DFT results

We ran SevenNet-0+D3(BJ) (machine-learned potential) on ordered Hg0.8Zn0.2S (space group I-4m2) and found that its bulk modulus is 57 GPa. When NbSnPb (space group Cc) is calculated with PBEsol, the bulk modulus is 101 GPa. We ran PBEsol on ordered Sn0.25Si0.25Ge0.5Se2 (space group C2) and found that its bulk modulus is 18 GPa. When Sr2RhAgN (space group P4/mmm) is calculated with LDA, the bulk modulus is 87 GPa. When AuSbTe (space group C2/m) is calculated with r²SCAN, the bulk modulus is 28 GPa. We ran PBEsol on ordered Mg0.5Cd0.25Zn0.25Te (space group R3m) and found that its bulk modulus is 40 GPa. We ran r²SCAN on Sc3CuAg2Se6 (space group P-31m) and found that its bulk modulus is 72 GPa. We ran PET-MAD-S 1.6+D3(BJ) (machine-learned potential) on FrTlCl3 (space group Fm-3m) and found that its bulk modulus is 27 GPa. We ran PET-MAD-S 1.6 (machine-learned potential) on Mo2Ga2C (space group P63/mmc) and found that its bulk modulus is 157 GPa. Measurements on it find a bulk modulus of 139 GPa (synchrotron X-ray diffraction in a diamond anvil cell). We ran MACE-MPA-0 (machine-learned potential) on Cs2Bi2O5 (space group P1) and found that its bulk modulus is 18 GPa. We ran SevenNet-0 (machine-learned potential) on Hf5VNb2Co4 (space group I4/mmm) and found that its bulk modulus is 155 GPa. We ran N12 on K2TlFeO4 (space group I-4) (remark: not the ground state) and found that its bulk modulus is 45 GPa.